First-principles data

Rb2NaAsF6 [Fm-3m, #225]
functional: N12
εs: 9.6

RbK2ScCl6 [R-3, #148], +1.5% [11-20] uniaxial strain, lateral dimensions fixed
functional: r2SCAN+D3(BJ)
εs: 5.6

ScBi2O4Br [P4/mmm]
functional: GGA-PBEsol
εs: 28.0

Ba4Sr2ZrO8 [I4/mmm, #139]
functional: r2SCAN meta-GGA
εs: 35.6

Rb2PdF2IBr [Pm]
functional: r2SCAN meta-GGA
remark: doubtful
εs: 6.6

CdBeSSe [Pmn21], +1.6% biaxial strain in the (001) plane
functional: GGA-PBEsol
εs: 9.5

Ba2GaTaO6 [Fm-3m, #225]
functional: GGA-PBEsol
εs: 27.4

LaTeF [P63/mmc, #194]
functional: GGA-PBEsol
remark: doubtful
εs: 19.6

Ba3As2P4N8O6 [P-1, #2]
functional: GGA-PBEsol
εs: 12.7

Mg6SeS5 [P-62m, #189]
functional: GGA-PBEsol
εs: 14.1

NaInSnO4 [I-4, #82], constrained to the NaInGeO4 lattice
functional: r2SCAN meta-GGA
εs: 6.2

SrSnO3 [R-3c, #167]
functional: r2SCAN meta-GGA
εs: 20.6
experiment: SrSnO3 (perovskite, Pnma): static permittivity = 18 (ceramic, 293 K, at 1 MHz)

Ca4TaSbN6 [C2]
functional: GGA-PBEsol
remark: doubtful
εs: 41.4

YLuVAsO8 [I-4m2, #119]
functional: r2SCAN meta-GGA
εs: 10.4

CuAlSe2 [P42/m, #84]
functional: r2SCAN meta-GGA
εs: 6.0
experiment: CuAlSe2 (I-42d): static permittivity = 8.28 (in the basal plane, polarised infrared reflectivity)

SrLa2SnO6 [R3], on the lattice of CaLa2SnO6
functional: r2SCAN meta-GGA
εs: 19.2